Q: What does GW (G0W0@HSE06) give for MgCd2ZnO4 (Imma)?
A: The calculated band gap is 2.2 eV.

Task: estimate the r2SCAN+SOC result for Mg6Ga3Si2Ge (C2) (-0.8% biaxial strain in the (001) plane).
Answer: density of states within about 0.4 eV of the Fermi level 0.178 states/eV per atom, energy relative to the unstrained cell 1.134 meV/atom and mean in-plane stress, positive in tension -1.220 GPa

Task: estimate the HSEsol result for HfTi2Si6 (C222).
Answer: calculated band gap 0.0 eV

Q: What does DFT-PBEsol give for AlB4N5 (I-4m2) (remark: doubtful)?
A: The hole mass (harmonic mean over directions) is 0.957 m_e.

Q: What does DFT (LDA) give for Ba2CaWO6 (C2/m) (-2% uniaxial strain along [001])?
A: The calculated band gap is 2.8 eV.
Measurements on unstrained Ba2CaWO6 (I4/m) find a band gap of 3.6 eV (powder, diffuse reflectance).

Q: What does HSE06+BSE give for MgF2 (Pa-3)?
A: The binding energy of the lowest direct exciton is 1.474 eV, the energy of the lowest bright exciton is 7.879 eV and the refractive index at 589 nm with excitons is 1.458.
When MgF2 (P42/mnm) is measured, the refractive index is 1.39 (at 633 nm).

Task: estimate the DFT-HSE06 result for Ti4Fe (I4/m).
Answer: calculated band gap 0.0 eV

Task: estimate the DFT-r2SCAN result for Co2PdNi2 (C2/m).
Answer: volume 12 Å³/atom

Task: estimate the DFT-r2SCAN result for Ba2HfS2Se2 (I4/mmm) (remark: doubtful).
Answer: hole mass (harmonic mean over directions) 0.636 m_e

Task: estimate the r2SCAN+SOC result for V8Rh (I4/mmm) (+2.4% uniaxial strain along [001]).
Answer: calculated band gap 0.0 eV

Q: What does DFT-HSE06 give for A15 Ta3Au (+0.5% biaxial strain in the (001) plane)?
A: The volume is 18 Å³/atom.
In experiments on unstrained Ta3Au (Pm-3n), the volume is 17.78 Å³/atom (diffraction).

Q: What does DFT-r2SCAN give for CsPbAlCl6 (P312)?
A: The electron effective mass is 1.30 m_e.

Task: estimate the DFT-PBEsol result for LaZrCu2Ga2 (P-6m2).
Answer: volume 19 Å³/atom

Task: estimate the DFT-r2SCAN result for NaSrTlCl6 (P312).
Answer: density 3.335 g/cm³, mean distance to the nearest neighbour 2.680 Å, lattice constant a 7.025 Å, lattice constant c 6.148 Å and mean distance from the Na site to its 6 nearest neighbours 2.892 Å

Q: What does DFT-HSE06 give for B19 TiAu (Pmma)?
A: The density of states within about 0.2 eV of the Fermi level is 0.509 states/eV per atom, the spin polarisation near the Fermi level is -18.80 % and the largest spin moment on one atom is 1.112 μB.
When it is measured, the ordered moment is 0.15 μB (orthorhombic Pmma, for Ti, neutron diffraction).

Task: estimate the Stillinger-Weber (force field) result for CdHg2Zn3S6 (P3m1).
Answer: volume 22 Å³/atom